When V7In [I4/mmm, No. 139] (face: (0 0 1)) is calculated with DFT-PBEsol, the mean surface energy of the equilibrium shape is 2.33 J/m², the share of the equilibrium shape on its main form of face is 22 %, the flatness of the equilibrium shape is 1.12, the elongation of the equilibrium shape is 1, the sphericity of the equilibrium shape is 0.96 and the formation energy of a 5 nm particle is 0.311 eV per atom. When AgMgInSe3 [I-42d, No. 122] is calculated with r²SCAN+rVV10, the density is 4.96 g/cm³, the energy above competing phases is 13 meV/atom and the cohesive energy is 3.43 eV/atom. We ran DFT-r2SCAN on RuIr8As23 [Pm, No. 6] and found that its net magnetic moment is 0.00 μB/atom. When tetragonal As2O5 is calculated with DFT-r2SCAN, the volume is 12.3 Å³/atom. Experimentally, As2O5 (P212121) has a volume of 12.07 Å³/atom (diffraction). We ran r²SCAN+rVV10 on Cu2MoBr6 [R-3, No. 148] and found that its density is 5.09 g/cm³, its energy above competing phases is 46 meV/atom and its cohesive energy is 3.10 eV/atom. We ran derived from a search for surface states (r²SCAN) on Ge-III (remark: may differ on a face or cut of like energy) and found that its share of the crystal's semilocal gap that the face keeps is 44 %. When the (3-2-12) surface of Ce3Rh4 [R-3] is calculated with DFT-r2SCAN, the surface energy is 1.15 J/m2. When chalcopyrite CuGaTe2 is calculated with r²SCAN+rVV10, the energy of the cheapest swap of two unlike atoms is 0.82 eV.